Calculated properties

formula & symmetry & system & theory & remark & result & experimental value \\
\hline
BaCu2SiS3Se & P1 & - & AK13 & - & hole eff. mass (directional harmonic avg.) 1.225 m₀ & - \\
OsLaH$_{6}$ & R$\bar{3}$m & in the ThOsH$_{6}$ lattice & HSE06 & - & net magnetic moment μ 0.12 Bohr magnetons per atom & - \\
YLiTe$_{2}$ & P$\bar{3}$m1 & - & GGA-PBEsol & - & elastic stiffness coefficient c$_{13}$ 14.56 GPa; elastic stiffness coefficient c$_{33}$ 63.44 GPa; elastic stiffness coefficient c$_{44}$ 24.14 GPa; Poisson's ratio (Voigt–Reuss–Hill average) 0.214; speed of sound (longitudinal, polycrystalline) 3.574 km s⁻¹; transverse elastic wave velocity in the polycrystal 2.156 km s⁻¹ & - \\
beryllium selenide (BeSe) & P$\bar{3}$m1 & - & GFN1-xTB (tight binding) & - & relative energy vs. the sphalerite-type polymorph 332.5 meV per atom & - \\
calcium thioaluminate (CaAl$_{2}$S$_{4}$) & R$\bar{3}$m & - & GW (G₀W₀@r2SCAN) & - & computed smallest direct gap 3.535 eV & CaAl2S4 (Fddd): band gap 4.83 eV (single crystal, 13 K, optical absorption) \\
HfTaNbCu & F-43m & - & WC & - & computed electronic band gap 0.00 eV & - \\
Na2LiAlI4 & I4/mmm & - & r²SCAN & - & hole eff. mass (directional harmonic avg.) 0.186 m₀ & - \\
Cu$_{2}$MgGeTe$_{4}$ & I$\bar{4}$2m & 4 GPa & vdW-DF-cx & - & volume 27.2 Å^3/atom & - \\
AuNb$_{3}$ & Pm$\bar{3}$n & +3% biaxial strain in (111), no Poisson relaxation & r²SCAN & without LO-TO splitting & highest-frequency Γ mode without LO–TO splitting 187 cm^-1 & - \\
ZrHfC$_{2}$ & Pmmn & - & r²SCAN & - & volume 12.8 Å^3/atom & - \\
GaNiFe$_{2}$ & F$\bar{4}$3m & - & HSEsol & - & net magnetic moment μ 1.45 Bohr magnetons per atom & saturation moment per atom 1.222 μB (inverse Heusler, Hg2CuTi type, SQUID magnetometry) \\
CuNiY & P$\bar{6}$m2 & - & HISS & - & computed electronic band gap 0.00 eV & - \\
Au$_{2}$AlCaBa & I$\bar{4}$m2 & - & HSE06 & - & computed electronic band gap 0.00 eV & - \\
VRbCl$_{6}$ & F$\bar{4}$3m & - & GGA-PBEsol & doubtful & hole eff. mass (directional harmonic avg.) 1.688 m₀ & - \\
InPdMg$_{5}$ & P4/mmm & - & rev-vdW-DF2 & - & volume 22.1 Å^3/atom & - \\
Al$_{4}$GeHfO$_{10}$ & Amm2 & 10 GPa & r2SCAN+D3(BJ)-ATM & - & computed electronic band gap 5.09 eV & - \\